Simulation summary

Compound  Symmetry  System  Method  Remark  Volume [Å³/atom]  expt.
zincblende silicon carbide  -  (001)-plane biaxial strain: -2%  PET-MAD-S 1.6+D3(BJ) (machine-learned potential)  -  10.0  unstrained SiC (F-43m): volume = 10.35 Å³/atom (diffraction)
ZrTiO4  I-4m2  -  r²SCAN  -  12.9  -
Al2CS  R3m  -2.4% biaxial strain in the (0001) plane  GGA-PBE  -  15.1  -
TiMo intermetallic  No. 65  -  PET-OMat-S (machine-learned potential)  -  15.9  -
PdNi7Ge7Si  No. 6  -  SevenNet-l3i5 (machine-learned potential)  -  13.8  -
Au4PbSnP4 (gold lead tin phosphide)  No. 38  external pressure of 4 GPa  PET-MAD-S 1.6 (machine-learned potential)  -  20.0  -
InGa5P6 (indium gallium phosphide)  No. 8  -  PET-MAD-S 1.6 (machine-learned potential)  -  21.1  -
Sn6SSe3Te2  No. 12  -  PET-OMat-S (machine-learned potential)  -  29.0  -
cubic perovskite potassium niobate  -  -  r²SCAN  -  12.8  KNbO3 (P4mm): volume = 12.98 Å³/atom (diffraction)
α-lithium aluminate  No. 166  (0001)-plane biaxial strain: -1.2%  rigid-ion Morse (force field)  -  7.8  unstrained LiAlO2 (P41212): volume = 10.52 Å³/atom (diffraction)
V3SbF12  Im-3m  -  PBE+U  -  16.8  -
MnFeNi2 intermetallic  No. 47  -  GGA-PBEsol  not the ground state  10.6  -
HfTa2C3 (hafnium tantalum carbide)  No. 12  -  GGA-PBE  -  11.6  -
TeSiO4  No. 65  -  SevenNet-0 (machine-learned potential)  -  11.1  -
NbW intermetallic  No. 65  -  PET-OMAD-S (machine-learned potential)  -  16.5  -
ScZnInC2  P-4m2  -  GGA-PBE  -  15.7  -
Na2H4NiSe2O10  No. 2  (100)-plane biaxial strain: +1%  GGA-PBE  -  11.3  -
cadmium telluride  -  -  PET-OMAD-S (machine-learned potential)  -  34.3  volume = 34.01 Å³/atom (diffraction)
YGaTl intermetallic  No. 189  -  DFT-LDA  -  22.2  -
Cd6ZnS7 (cadmium zinc sulfide)  No. 119  (110)-plane biaxial strain: -3%  Stillinger-Weber (force field)  -  23.1  -
niobium  -  -  GFN1-xTB (tight binding)  -  19.1  volume = 18.56 Å³/atom (diffraction)
TiW intermetallic  No. 65  (001)-plane biaxial strain: -3%  GGA-PBE  -  15.7  -
SiGe  P3m1  at 4 GPa  r²SCAN  -  20.5  -
Li2Co2O3 (lithium cobalt oxide)  No. 96  -  PBE+U  -  10.6  -